DFT results

crystal  space group  case  theory  remark  result  lab value
monoclinic gallium chloride (GaCl3)  P21/c  pressure: 8 GPa  TM  -  average electron effective mass 0.64 m_0  -
ScRh4In3  R-3m  -  PBEsol  -  DOS near EF (about ±0.2 eV) 0.517 states/eV per atom; G_VRH 56.22 GPa; Hill Young's modulus EH 152.1 GPa; C11 271.4 GPa; C12 133.3 GPa; C13 108.2 GPa  -
SnSi2O4  Pmc21  -  MVS  -  DOS near EF (about ±0.4 eV) 0.105 states/eV per atom  -
tetragonal Cd4MnPd5 intermetallic  P4/mmm  collinear AFM, moments changing sign from one (110) plane to the next  HSE06  doubtful  ΔE vs. FM start -62.06 meV per Mn atom  -
tetragonal Ti4Ir2Co4NiPtAl4  I-42m  +2% uniaxial deformation along [001]  PBEsol  -  DOS near EF (about ±0.4 eV) 0.646 states/eV per atom; spin polarization near the Fermi level 14.07 %; largest single-site spin moment (m_max) 0.728 μ_B; E_strain 0.736 meV atom⁻¹; σ (uniaxial, tension positive) 0.905 GPa  -
tetragonal Y2MnZn4Ga3 intermetallic  P-4m2  -  PBEsol  -  volume per atom 17.4 Å3/atom  -
orthorhombic AgC2N3  Pnma  -  LAK  doubtful: it includes the strain energy of another functional's geometry  formation energy from the elements 0.26 eV per atom  -
monoclinic In5GaAl2N2P6  Cm  +1% uniaxial deformation along [001]  MACE-MPA-0 (machine-learned potential)  -  E_strain 0.663 meV atom⁻¹; σ (uniaxial, tension positive) 0.990 GPa  -
triclinic HfTi3CN2  P1  -  HSE06  -  theoretical band-gap energy 0.00 eV  -
orthorhombic Fe5Al6 intermetallic  Immm  +0.5% (010) biaxial strain  PET-OMat-S (machine-learned potential)  -  E_strain 0.373 meV atom⁻¹; average of the two in-plane principal stresses (tension taken as positive) 0.941 GPa  -
orthorhombic Ge2H6O2Se  Cmcm  -  HSE06+D3  -  average electron effective mass 0.86 m_0  -
monoclinic Ag2CoAu9 intermetallic  C2/m  -  PBEsol  -  theoretical band-gap energy 0.00 eV  -
cubic TaRuCu4 intermetallic  F-43m  -  HISS  -  DOS near EF (about ±0.2 eV) 0.414 states/eV per atom  -
CClF3  Cmc21  at 3 GPa  r2SCAN+D3(BJ)  doubtful  unit-cell parameter a 6.610 angstrom  -
tetragonal LaIr2AsSi  I4mm  -  r2SCAN  -  theoretical band-gap energy 0.00 eV  -
Pd5Ag2Te  I4mm  +1.2% uniaxial strain along [001]  HISS  -  volume per atom 16.6 Å3/atom  -
cubic LaLuMn2Al6 intermetallic  Fm-3m  -  MACE-MPA-0 (machine-learned potential)  -  G_VRH 51.09 GPa; Hill Young's modulus EH 128.4 GPa; C11 216.9 GPa; C12 23.52 GPa; C44 32.35 GPa; Hill-averaged Poisson ratio 0.257  -
triclinic C6H8N10O10  P-1  pressure: 1.5 GPa  HSE06+D3  -  unit-cell parameter a 6.568 angstrom; cell parameter along the b axis 6.622 angstrom; c-axis lattice parameter 7.944 angstrom; crystal density 1.979 g/cm³; ⟨dNN⟩ 1.201 angstrom; d_min(H–first shell) 1.019 angstrom  C6H8N10O10 (P-1): a = 6.713, b = 6.77, c = 8.138 Å (173 K, X-ray diffraction, on the paper's own axes)
monoclinic C9H6CrO3  P21/m  pressure: 3 GPa  HSE06+D3  -  volume per atom 9.5 Å3/atom  C9H6CrO3 (P21/m) at ambient pressure: volume 11.10 Å³/atom (100 K, diffraction)
tetragonal cesium strontium cadmium antimonide (Cs2SrCdSb2)  P-4m2  -  r2SCAN  -  formation energy from the elements -0.78 eV per atom  -
InAlO3  R3c  -1.5% biaxial strain in the (0001) plane  HSE06  -  theoretical smallest valence-to-conduction band gap at the same k-point 4.284 eV; directionally averaged hole effective mass (harmonic mean) 2.197 m_0  -
BaBi2  Fd-3m  -  BEEF-vdW  -  DOS near EF (about ±0.2 eV) 0.638 states/eV per atom  -
trigonal Hf3SSe5  P31m  -  MACE-MPA-0+D3(BJ) (machine-learned potential)  -  volume per atom 23.4 Å3/atom  -
HfSn2S5Se  Cm  -  TASK  doubtful  directionally averaged hole effective mass (harmonic mean) 0.478 m_0  -
orthorhombic C4H10N2O2  Pnma  +1.6% equibiaxial strain in (100), other strain components zero  HSE06+D3  -  theoretical smallest valence-to-conduction band gap at the same k-point 6.120 eV; directionally averaged hole effective mass (harmonic mean) 3.583 m_0; E_strain 0.393 meV atom⁻¹; average of the two in-plane principal stresses (tension taken as positive) 0.835 GPa  -
tetragonal lanthanum silver sulfide (La5AgS8)  I-4  +1.6% equibiaxial strain in (100), other strain components zero  r2SCAN  -  average electron effective mass 0.90 m_0  -
orthorhombic CoNiCu3 intermetallic  Imm2  [001], [010] shear strain component = +1.8%  PET-OMat-S (machine-learned potential)  -  E_strain 1.091 meV atom⁻¹; shearing stress 1.721 GPa  -
rhombohedral zirconium aluminum gallium oxide (Zr12AlGaO2)  R-3  +1% (0001) biaxial strain  OFR2  -  DOS near EF (about ±0.4 eV) 0.880 states/eV per atom  -
tetragonal Mg2Zr2PdPtIn2  P-4m2  -  SCAN+rVV10  -  R at 589 nm 44.94 %; index of refraction at 589 nm 2.596; k at 589 nm 2.435; index of refraction at 193 nm 1.405; k at 193 nm 2.108  -
tetragonal Ti4CrMoNi2 intermetallic  P4/mmm  -  PET-OMat-S (machine-learned potential)  -  formation energy from the elements -0.25 eV per atom  -
tetragonal lanthanum cobalt silicide (LaCoSi)  P4/nmm  -  r2SCAN  -  DOS near EF (about ±0.2 eV) 0.449 states/eV per atom; spin polarization near the Fermi level 28.36 %; largest single-site spin moment (m_max) 0.532 μ_B  -
tetragonal Hg2SeS  P-4m2  -  RPA@r2SCAN  -  formation energy from the elements -0.21 eV per atom  -